DFT results

Within DFT (LDA), Fe2NiSi (F-43m) (at 15 GPa) is found to have a DOS within ~0.2 eV of EF of 1.138 states/eV per atom, an avg. Fermi velocity vF of 2.369 10⁵ m/s, a spin polarization around the Fermi energy of -46.46 % and a maximum atom-resolved spin moment of 2.175 Bohr magnetons.
Within DFT (LDA), In2PSb (P3m1, No. 156) (remark: doubtful: it includes the strain energy of another functional's geometry) is found to have a formation enthalpy of -0.09 eV/atom.
Ir2NbMoO8 (Pm, No. 6) was studied in DFT-PBE, where its average volume per atom equals 11.4 Å^3/atom.
Within DFT-PBE, CdCoO2 (R3m, No. 160) (remark: not the ground state) is found to have an average volume per atom of 14.2 Å^3/atom.
MnFe2 (Cmmm, No. 65) ((001) biaxial strain, ε = +1%) was studied in revPBE, where its magnetic moment per atom equals 1.79 μ_B/atom.
manganese aluminate (Fd-3m, No. 227) (in the MnV2O4 lattice) was studied in DFT-r2SCAN, where its average nearest-neighbour interatomic distance equals 1.997 angstrom and its average Al-site bond length (6 nearest neighbors) equals 1.982 angstrom.
Within WC, α-lithium aluminum oxide (R-3m, No. 166) ((0001) biaxial strain, ε = -1%) is found to have a calculated Eg^dir of 6.687 eV.
Within DFT-HSE06, Ga4AlAs5 (I-4, No. 82) ((001) biaxial strain, ε = -2.4%) is found to have a calculated band gap of 1.70 eV. When Al0.2Ga0.8As (alloy, F-43m) is measured, the band gap is 1.7 eV (film, host layers of quantum well solar cell).
Within DFT-PBE, WCo7 (Pmm2) (+1.5% biaxial strain in the (100) plane) is found to have an a-axis lattice constant of 2.551 angstrom, a b of 4.123 angstrom, a unit-cell parameter c of 8.837 angstrom, a density of 10.65 g cm⁻³, an average nearest-neighbour interatomic distance of 2.492 angstrom and a shortest Co–X distance (X in the first shell) of 2.461 angstrom.
RuSi2 (Fm-3m, No. 225) was studied in PET-MAD-S 1.6 (machine-learned potential), where its lowest optical phonon frequency at Γ (imaginary shown as negative) equals 205.9 cm⁻¹.
Within SCAN, HfTaNbSi3 (I4mm) (remark: doubtful: it includes the strain energy of another functional's geometry) is found to have a formation enthalpy of -0.21 eV/atom.
Within DFT-PBEsol, Zn2GeSiN4 (Pc, No. 7) (uniaxially strained by +1% along [001]) is found to have an a-axis lattice constant of 5.102 angstrom, a b of 6.309 angstrom, a unit-cell parameter c of 5.390 angstrom, a density of 5.503 g cm⁻³, an average nearest-neighbour interatomic distance of 1.847 angstrom and a shortest Ge–X distance (X in the first shell) of 1.845 angstrom.
Li3Pt (Fm-3m) was studied in DFT-PBEsol, where its formation enthalpy equals -0.36 eV/atom.
zinc telluride (P6_422, No. 181) was studied in DFT-PBEsol, where its GH equals 29.02 GPa, its Hill-averaged Young's modulus equals 74.11 GPa, its polycrystalline P-wave velocity equals 3.841 km/s, its shear sound speed (polycrystalline) equals 2.134 km/s and its elastic Debye temperature θD equals 241.6 K. Measurements on ZnTe (F-43m) find a shear modulus of 23 GPa (polycrystal, 298 K), a longitudinal speed of sound of 3.8 km/s (298 K) and a Debye temperature of 225 K (from low-temperature elastic constants, on a single crystal). Measurements on ZnTe (zincblende, F-43m) find a Young's modulus of 64 GPa (isotropic polycrystal average).
Within DFT-PBEsol, SiGe (Cm, No. 8) (uniaxially strained by +3% along [100]) is found to have a maximum first-shell Ge–neighbour separation r_max of 2.504 angstrom and an average transverse strain of -0.570 %.
niobium tetrachloride (C2/m, No. 12) was studied in DFT-r2SCAN, where its calculated band gap equals 1.24 eV.
Ga2Al3As4Sb (R3m, No. 160) was studied in PET-OMat-S (machine-learned potential), where its lowest optical phonon frequency at Γ (imaginary shown as negative) equals 40.95 cm⁻¹.
Within DFT (LDA), a sheet of GeS (on the lattice of GeSe) (remark: doubtful) is found to have an orientationally averaged effective hole mass (harmonic average) of 0.334 m0.
Within AM05, HfZr3N4 (R-3m) (-2.25% uniaxial strain along [0001]) is found to have a DOS within ~0.2 eV of EF of 0.291 states/eV per atom.
Within DFT-PBEsol, a sheet of MnI2 (+2% uniaxial strain along a shortest lattice vector, other dimensions held) is found to have a calculated band gap of 1.26 eV.
Within PET-OMat-S (machine-learned potential), TiW3CN3 (P3m1, No. 156) is found to have an average volume per atom of 10.3 Å^3/atom.
Within DFT-r2SCAN, Ba3ZrTi2O9 (Amm2, No. 38) is found to have an average volume per atom of 13.8 Å^3/atom.
Within PET-OMat-S+D3(BJ) (machine-learned potential), Sb2Se2Te (R3m, No. 160) ((0001) biaxial strain, ε = +2%) is found to have a strain energy of 4.056 meV atom⁻¹ and a mean in-plane normal stress in the tension-positive convention of 1.097 GPa.
Within SevenNet-0+D3(BJ) (machine-learned potential), InAlSb2 (R3m, No. 160) (remark: without LO-TO splitting) is found to have a highest optical phonon frequency at Γ of 289 cm⁻¹.
In4GaAs5 (Imm2) was studied in DFT-r2SCAN, where its formation enthalpy equals -0.40 eV/atom.
Within DFT-PBE, Hf3ScTi4Si8 (Pm) (remark: doubtful: the average over energy may be far from the value at the Fermi level itself, and can even change the other way) is found to have a DOS within ~0.4 eV of EF of 0.399 states/eV per atom.
Within PBE+D3(BJ), WMo3Se3Te5 (Pm, No. 6) ((001) biaxial strain, ε = +3%) is found to have an average volume per atom of 23.3 Å^3/atom.
InGaAl4N6 (P3m1, No. 156) (5 GPa) was studied in DFT-PBEsol, where its CBM effective mass equals 0.32 m0.
PtNiGe2 (Pmc2_1, No. 26) ((001) biaxial strain, ε = +2.4%) was studied in DFT-PBE, where its DOS within ~0.2 eV of EF equals 0.361 states/eV per atom, its strain energy equals 8.527 meV atom⁻¹ and its mean in-plane normal stress in the tension-positive convention equals 3.739 GPa.
NiAg2Al5 (Pmm2, No. 25) ((001) biaxial strain, ε = -2.4%) was studied in DFT-PBEsol, where its a-axis lattice constant equals 2.916 angstrom, its b equals 3.698 angstrom, its unit-cell parameter c equals 11.19 angstrom, its density equals 5.635 g cm⁻³, its average nearest-neighbour interatomic distance equals 2.603 angstrom and its shortest Ag–X distance (X in the first shell) equals 2.515 angstrom.
Within DFT-r2SCAN, a two-dimensional structure of ZrSSe (in the MoSSe lattice) (remark: doubtful) is found to have a work function Φ of 5.62 eV.
MoCoCdAl9 (P-6m2, No. 187) was studied in PET-OMat-S (machine-learned potential), where its elastic stiffness c44 equals 18.52 GPa, its Hill-averaged Poisson ratio equals 0.370, its polycrystalline P-wave velocity equals 4.585 km/s, its shear sound speed (polycrystalline) equals 2.086 km/s and its elastic Debye temperature θD equals 273.6 K.